Simulation summary

AM05 gives La2LiZnSi2 in P-6m2 (remark: doubtful: it includes the strain energy of another functional's geometry) a heat of formation of -0.55 eV atom⁻¹.
PET-OMat-S+D3(BJ) (machine-learned potential) predicts that LaScInN3 in Imm2 (remark: doubtful: it relaxed to a cell whose proportions differ from the given one's by over 8%) has a heat of formation of -1.07 eV atom⁻¹.
HSE06 predicts that CuAu-ordered CuInS2 has a heat of formation of -0.63 eV atom⁻¹. In experiments on CuInS2 (I-42d), the formation enthalpy is -222 kJ/mol (give or take 0.034, from 902 to 1,110 K, by Knudsen-cell mass spectrometry).
SevenNet-0+D3(BJ) (machine-learned potential) gives TlLiMg3O4 in Cm a heat of formation of -2.16 eV atom⁻¹.
r2SCAN predicts that Nb10GaGe in C2/m has a heat of formation of -0.17 eV atom⁻¹.
HSE06 gives La4SiSeS2 in P2/m (remark: doubtful: it includes the strain energy of another functional's geometry) a heat of formation of -1.97 eV atom⁻¹.
PBEsol predicts that SnSi2Ge in Cm has a heat of formation of 0.09 eV atom⁻¹.
RPA@r²SCAN gives InGaAl2N4 in Pmm2 a heat of formation of -0.92 eV atom⁻¹.
optB88-vdW gives SrZnO2 in Cmcm a heat of formation of -2.49 eV atom⁻¹.
PET-OMat-S (machine-learned potential) gives Cd5STe4 in R3m a heat of formation of -0.47 eV atom⁻¹.
r²SCAN+SOC predicts that K2ZnGeCl6 in R3 has a heat of formation of -1.57 eV atom⁻¹.
BLYP predicts that Ag5InF8 in I-4 (remark: doubtful: it includes the strain energy of another functional's geometry) has a heat of formation of -1.44 eV atom⁻¹.
mBEEF predicts that Y2RuNiZn in Imm2 (remark: doubtful: it includes the strain energy of another functional's geometry) has a heat of formation of -0.45 eV atom⁻¹.
SCAN+rVV10 gives ZrTi2N3 in R32 (remark: doubtful: it includes the strain energy of another functional's geometry) a heat of formation of -1.91 eV atom⁻¹.
rVV10 predicts that HfW2O8 in C2/m has a heat of formation of -2.65 eV atom⁻¹.
r²SCAN+rVV10 gives MgIr2In in Fm-3m a heat of formation of -0.31 eV atom⁻¹.